Calculated properties

FePd3Ag [Cmcm] by PBEsol => volume 14.5 Å3/atom
Pd3Au [Cmmm] by r2SCAN => volume 15.6 Å3/atom
AgAuPbO2 [C2/c] by SCAN+rVV10 => volume 17.3 Å3/atom
Sc4CSeS2 [Imma], Imma configuration, 62% heteroatomic pairs by PET-OMAD-S (machine-learned potential) => volume 16.7 Å3/atom
In6IrTeSe [P-62c] by r2SCAN => volume 25.2 Å3/atom
Cu3Bi [P63/mmc] by r2SCAN => volume 16.0 Å3/atom
CrSeS [P3m1] by r2SCAN+rVV10 => volume 18.9 Å3/atom
C2H6Br5SeTa [Cmc21] by PET-MAD-S 1.6+D3(BJ) (machine-learned potential) => volume 19.9 Å3/atom
Li2MgBeN2 [R3m] by r2SCAN => volume 8.6 Å3/atom
Pb4SnS3Se2 [I4/mmm], at 1 GPa by PET-OMat-S (machine-learned potential) => volume 27.4 Å3/atom
ZnSiO3 [Ibam], -1% uniaxial strain parallel to [001] by PET-OMat-S (machine-learned potential) => volume 14.4 Å3/atom; vs measured: unstrained ZnSiO3 (C2/c): volume 11.05 Å³/atom (diffraction)
KNiRhCl6 [P312] by PET-OMat-S (machine-learned potential) => volume 26.3 Å3/atom